DFT results

crystal; symmetry; system; experiment; method; remark; result
cubic neodymium dioxide; Fm-3m; at a pressure of 4 GPa; -; rSCAN; -; V/N 12.9 Å3/atom
trigonal praseodymium sesquioxide; P-3m1; +1% uniaxial deformation along [0001], cell otherwise fixed; -; MS2; -; magnetization M 0.80 μB/atom
rhombohedral K2ClBr; R-3m; cell parameters taken from Tl2ClBr; -; HSE06@PBE; -; calculated band gap 5.73 eV
rhombohedral InAlSb2; R3m; uniaxial strain ∥ [0001]: -3%; -; PBEsol; -; orientationally averaged effective hole mass (harmonic average) 0.270 m0
rhombohedral boron subphosphide; R-3m; -; -; r²SCAN; -; electron band mass 0.36 m0
monoclinic Na3AlP2; C2/c; biaxial ε∥ = -4.5%, (001) plane; unstrained Na3AlP2 (Ibam): volume 22.63 Å³/atom (diffraction); PBEsol; doubtful: it relaxed to a cell whose proportions differ from the given one's by over 8%; V/N 20.9 Å3/atom
cubic NaAg3Li4S4; P-43m; -; -; PBE; -; "lattice parameter a 6.057 angstrom; volumetric mass density 3.755 g/cm³; nearest-neighbor distance averaged over all atoms 2.611 angstrom; distance from lithium to the closest atom in its first coordination shell 2.587 angstrom; d_max from Li to its first coordination shell 2.635 angstrom"
triclinic CuMnO2; P-1; cell parameters taken from NaMnO2; unstrained CuMnO2 (triclinic low-temperature crednerite (C-1 setting), P-1): ordered moment 3.03 μB (for Mn, 4 K, neutron powder diffraction); r²SCAN; doubtful: the cells may differ in a second way, such as a distortion that only some of them made, so their differences needn't come from the stated change; maximum atom-resolved spin moment 4.046 μ_B